First-principles data

Q: What does PBEsol+DMFT give for FePtPdCu in I-4m2?
A: The largest persistent d-electron local moment in the paramagnet is 2.836 μB and the largest instantaneous d-shell magnetic moment is 2.976 μB.

Task: estimate the rVV10 result for C14H14Cl2N2OHg in P-1, no. 2.
Answer: ΔH_f -0.20 eV atom⁻¹

Task: estimate the r2SCAN result for Mo2WRu4Co in C2/m, no. 12.
Answer: ρ_calc 12.46 g/cc, mean NN distance 2.687 Å, lattice parameter a 7.552 Å, unit-cell parameter b 7.715 Å, unit cell dimension c 5.374 Å and angle β between the conventional lattice vectors a and c 134.4 °

Task: estimate the SCAN result for Ru2CuAl6 in C2/m, no. 12 (external pressure of 2.5 GPa).
Answer: computed energy band gap 0.00 eV

Task: estimate the rVV10 result for C22H24S2 in P-1, no. 2 (external pressure of 0.5 GPa).
Answer: V/N 8.8 Å³ per atom
Experiment gives C22H24S2 (P-1) at ambient pressure a volume of 9.79 Å³/atom (300 K, diffraction).

Q: What does r2SCAN+D3(BJ) give for SrBi2O4 in C2/m, no. 12 ((100) in-plane biaxial strain of -3%)?
A: The V/N is 17.2 Å³ per atom.

Q: What does r2SCAN give for WGeO4 in Pnna (remark: doubtful)?
A: The direction-averaged hole mass m_h (harmonic mean) is 3.503 mₑ.

Q: What does PET-OMAD-S (machine-learned potential) give for Sn4HgSe2Te3 in R3m?
A: The V/N is 28.2 Å³ per atom.

Q: What does PBEsol give for Mg9Te2SeC9 in P-62m, no. 189?
A: The ΔH_f is 0.10 eV atom⁻¹.

Task: estimate the LDA result for AgH2OCl in Pmma, no. 51.
Answer: computed min. direct gap 1.292 eV

Q: What does PET-OMat-S (machine-learned potential) give for Ru2NiSn3 in Cmmm?
A: The ΔH_f is -0.13 eV atom⁻¹.

Task: estimate the r2SCAN+D3(BJ) result for Ti3PtS8 in R-3m.
Answer: V/N 19.5 Å³ per atom

Q: What does r2SCAN give for Ru3IrGa4 in R-3m, no. 166?
A: The V/N is 13.6 Å³ per atom.

Task: estimate the PBEsol result for Zn4SSeTe2 in C2/m, no. 12.
Answer: ΔH_f -0.28 eV atom⁻¹

Q: What does PBEsol give for PbCdSn2Te4 in P2/m?
A: The computed energy band gap is 0.00 eV.

Q: What does r2SCAN give for LiAg3HfTe4 in P-43m?
A: The lowest optical phonon frequency at Γ (imaginary shown as negative) is 34.85 cm⁻¹.